Task: estimate the HSE result for Pb7Sb2F20 (P21/m).
Answer: calculated smallest direct band-gap energy E_g,dir 5.81 eV and calculated band gap including spin-orbit coupling 5.41 eV

Task: estimate the HSE result for Ca4HfN4 (P-1).
Answer: calculated energy band gap 2.15 eV

Task: estimate the the Bethe-Salpeter equation (on r2SCAN's bands) result for C12H11BNF3 (P1).
Answer: Bethe-Salpeter binding energy E_b of the first singlet exciton 1.071 eV, E(first bright exciton) − E(S_1) 0.000 meV, energy of the first non-dark singlet exciton relative to the lowest singlet 0.000 meV, total oscillator strength density of the lowest-lying bright exciton 0.62 per nm³, lowest bright exciton oscillator strength for optimally polarised light 1.9 per nm³ and E(S_1) − E(T_1) 1566.0 meV

Q: What does r²SCAN give for monoclinic AlNbO4 (C2/m)?
A: The maximum phonon frequency ω_max at the Gamma point (no NAC) is 935 cm⁻¹, the Raman scattering efficiency of the strongest peak in the 120–400 cm⁻¹ range is 61.6 10⁻⁹ per cm and steradian, the fraction of the full spectrum's integrated Raman intensity due to the strongest line from 120 to 400 cm⁻¹ is 6 % and the combined scattering efficiency of all Raman peaks from 120 to 400 cm⁻¹ (longitudinal optical phonons omitted) is 246.5 10⁻⁹ per cm and steradian.

Task: estimate the r²SCAN result for Cs2AlTi2BO8 (I-42d).
Answer: G 42 GPa and Young's modulus of elasticity 112 GPa

Q: What does r²SCAN give for MgMnPt (P4/nmm)?
A: The V/N is 16.1 Å^3/atom.

Experiment gives TiSnO3 (R-3) a band gap of 1.82 eV (powder, diffuse reflectance).
Q: What does r²SCAN give for TiSnO3 (I4)?
A: The calculated energy band gap is 1.57 eV.

Q: What does Slack's formula on r2SCAN's elastic constants give for Li3Be3As2P (P4/nmm)?
A: The lattice thermal conductivity estimated with the Slack equation at room temperature is 6.0 W m⁻¹ K⁻¹.

Task: estimate the r²SCAN result for CsCuScTe3 (Cmcm).
Answer: width of the photon-energy range with indefinite permittivity 0.46 eV, CIELAB chroma 9, L* 58, red–green coordinate a* -7, b* -6 and smallest principal plasma frequency ħω_p 0.20 eV

Q: What does phonons alone in r2SCAN, at 300 K give for Sr2Y2N3 (R-3m) (spin-orbit: if heavy)?
A: The intrinsic (phonon-limited) resistivity ρ_e-ph at room temperature (r²SCAN plus SOC correction, if any) is 6.49 uOhm cm and the electron MFP at room temperature (r²SCAN, incl. SOC correction if any) is 99.6 nm.

Q: What does r²SCAN give for ThSiO4 (I41/a)?
A: The calculated energy band gap is 5.31 eV.

Q: What does r2SCAN+rVV10 give for a (001) slab of YBr2 (I4/mmm)?
A: The WF is 3.68 eV.